Computed values

Q: What does DFT (PBEsol) give for Ti3P [Cmcm]?
A: The E_form is -0.89 eV/atom.

Task: estimate the r2SCAN meta-GGA result for MnFe5Rh2 [Pn-3m].
Answer: E_form -0.11 eV/atom

Q: What does r2SCAN meta-GGA give for RbBaZn[B(OH)4]F4 [I-4]?
A: The E_form is -2.27 eV/atom.

Q: What does r2SCAN+rVV10 give for Ba3LaN2Br [R3m]?
A: The E_form is -1.20 eV/atom.

Q: What does r2SCAN meta-GGA give for L12 ZrAl3?
A: The E_form is -0.50 eV/atom.
As measured, ZrAl3 (I4/mmm) has a formation enthalpy of -196 kJ/mol (Knudsen effusion).

Q: What does r2SCAN meta-GGA give for 36H-SiC?
A: The E_form is -0.30 eV/atom.
Experimentally, SiC (phase not stated) has a formation enthalpy of -65.3 kJ/mol (298 K).

Task: estimate the r2SCAN meta-GGA result for Heusler Ni2TaAl.
Answer: E_form -0.47 eV/atom

Q: What does r2SCAN meta-GGA give for ZnIn2SnP4 [I-42m]?
A: The E_form is -0.32 eV/atom.

Task: estimate the r2SCAN meta-GGA result for Ti4Mn2O [Fd-3m] (no spin).
Answer: E_form -0.86 eV/atom

Task: estimate the r2SCAN meta-GGA result for Nb2PS [P-6m2].
Answer: E_form -1.14 eV/atom

Task: estimate the r2SCAN meta-GGA result for Ba3TiO4(O2) [R3c].
Answer: E_form -2.86 eV/atom

Q: What does r2SCAN meta-GGA give for NiAs-type MgS?
A: The E_form is -1.65 eV/atom.
In the lab, MgS (Fm-3m) shows a formation enthalpy of -347 kJ/mol, or -1.8 eV/atom (298 K).